orthorhombic iron copper fluoride (FeCu$_{3}$F$_{7}$) (Cmmm, no. 65) | PET-OMat-S (machine-learned potential) | volume per atom: 12.6 Å³/atom
Zr2IrRu3 (R-3m) | GGA-PBEsol | volume per atom: 16.1 Å³/atom
tetragonal CaNi$_{2}$Sb$_{2}$O$_{4}$Se$_{2}$ (I4/mmm, no. 139) | r²SCAN+rVV10 | volume per atom: 16.2 Å³/atom
tetragonal sodium cadmium aluminum telluride (NaCd$_{2}$AlTe$_{4}$) (I$\bar{4}$2m, no. 121) | AM05 | volume per atom: 34.2 Å³/atom
monoclinic Cd$_{2}$Pb$_{8}$Se$_{3}$STe$_{6}$ (Pm, no. 6) | PET-OMAD-S (machine-learned potential) (remark: doubtful: the cells may differ in a second way, such as a distortion that only some of them made, so their differences needn't come from the stated change) | volume per atom: 32.6 Å³/atom
L12 TiCo$_{3}$ (Pm$\bar{3}$m, no. 221), -3% biaxial strain in the (110) plane | PET-OMat-S (machine-learned potential) | volume per atom: 11.0 Å³/atom; vs observed: unstrained TiCo3 (Pm-3m): volume 11.80 Å³/atom (diffraction)
tetragonal BaSrYNbO$_{6}$ (I$\bar{4}$, no. 82) | GGA-PBEsol | volume per atom: 14.3 Å³/atom
cubic sodium cobalt fluoride (Na$_{2}$CoF$_{6}$) (Fm$\bar{3}$m, no. 225) | r²SCAN | volume per atom: 12.3 Å³/atom